When Ru2Y3Zn4 [C2/m] (under biaxial strain of +1% in the (001) plane) is calculated with hybrid DFT (HSE06), the volume is 20 Å^3/atom.
When CaSrCrSnO6 [F-43m] is calculated with MACE-MPA-0 (machine-learned potential), the volume is 13 Å^3/atom.
When Ag4SrZn [P-6m2] (under biaxial strain of +1% in the (0001) plane) is calculated with DFT-LDA, the volume is 20 Å^3/atom.
We ran optPBE-vdW on Br8C10N2 [P21/c] and found that its volume is 22 Å^3/atom.
When Ni4AuAl3 [P4/mmm] is calculated with PET-OMat-S (machine-learned potential), the volume is 13 Å^3/atom.
We ran DFT (r2SCAN) on Np2Te5 [P42/nmc] (uniaxial strain ε = +0.5% along [110]) and found that its volume is 30 Å^3/atom.
We ran DFT (r2SCAN) on Co2NiRu3TiW [I212121] and found that its volume is 13 Å^3/atom.
When C4H24F12N12Zr2 [P-1] is calculated with PET-MAD-S 1.6 (machine-learned potential), the volume is 10 Å^3/atom.
We ran PET-OMat-S (machine-learned potential) on Ca2CoNi3 [C2/m] and found that its volume is 15 Å^3/atom.
When Ta2Sn3S3Se7 [P3m1] is calculated with rev-vdW-DF2, the volume is 24 Å^3/atom.
When Pt5SbSc [P4/mmm] is calculated with DFT (r2SCAN), the volume is 17 Å^3/atom.
When O6TeW [P6/mmm] (under biaxial strain of +2.4% in the (11-20) plane) is calculated with PET-OMat-S (machine-learned potential), the volume is 16 Å^3/atom.
When HfNbF6 [P4/mmm] (P4/mmm order with 67% unlike pairs) is calculated with MACE-MPA-0 (machine-learned potential), the volume is 19 Å^3/atom.
We ran DFT (PBEsol) on cubic double perovskite strontium nickel tungstate and found that its volume is 12 Å^3/atom. In the lab, Sr2NiWO6 (I4/m) shows a volume of 12.22 Å³/atom (diffraction).
When lanthanum trifluoride (LaF3) [P63/m] is calculated with DFT (PBEsol), the volume is 16 Å^3/atom. When LaF3 (P-3c1) is measured, the volume is 13.74 Å³/atom (diffraction).
When SrMoNO2 [P4/mmm] is calculated with DFT (r2SCAN), the volume is 13 Å^3/atom.
When GeLaNV [P4/nmm] is calculated with DFT (PBEsol), the volume is 16 Å^3/atom.
We ran DFT (PBEsol) on AlCo5IrMo [Amm2] (under biaxial strain of -1% in the (100) plane) and found that its volume is 11 Å^3/atom.
When PdY3 [Cmcm] (under 6 GPa) is calculated with DFT (r2SCAN), the volume is 25 Å^3/atom.
When B3V [R-3m] (uniaxial strain ε = +1.6% along [1-100]) is calculated with PET-MAD-S 1.6 (machine-learned potential), the volume is 8 Å^3/atom.
When Ga5IrZr [P4/mmm] (under biaxial strain of -2% in the (001) plane) is calculated with DFT (r2SCAN), the volume is 17 Å^3/atom.
We ran DFT (PBEsol) on AuPPd5 [P4/mmm] and found that its volume is 15 Å^3/atom.
We ran DFT (PBEsol) on BGa4In3Sb8 [P3m1] and found that its volume is 29 Å^3/atom.
When B4Ga2N5P [P3m1] is calculated with rVV10, the volume is 12 Å^3/atom.
We ran r²SCAN+rVV10 on Al4CuNi2 [R-3m] and found that its volume is 15 Å^3/atom.
When InGa2Al3As6 [P3m1] is calculated with PET-OMat-S (machine-learned potential), the volume is 25 Å^3/atom.
We ran DFT (PBEsol) on ordered Hf0.5Zr0.5IrCoPb [P-4m2] and found that its volume is 17 Å^3/atom.
When ordered Sc0.2In0.4Ga0.4N [R3m] is calculated with DFT (r2SCAN), the volume is 14 Å^3/atom.
We ran DFT (PBEsol) on C3TiV3 [R3m] (under biaxial strain of +1.5% in the (0001) plane) and found that its volume is 10 Å^3/atom.
We ran GFN1-xTB (tight binding) on Ge4Si7Sn [Cm] (under biaxial strain of -1% in the (010) plane) and found that its volume is 23 Å^3/atom.
When CMo2N3Nb2 [P3m1] (uniaxial strain ε = +1.2% along [0001]) is calculated with DFT (r2SCAN), the volume is 11 Å^3/atom.
When ScSe4Tl2Y [P2/m] is calculated with MS1, the volume is 28 Å^3/atom.